| Crystal | Symmetry | experiment | Theory | Volume [Å³/atom] |
|---|---|---|---|---|
| Mn₃Si | Fm3̄m | volume = 11.71 Å³/atom (diffraction) | DFT (r2SCAN) | 11 |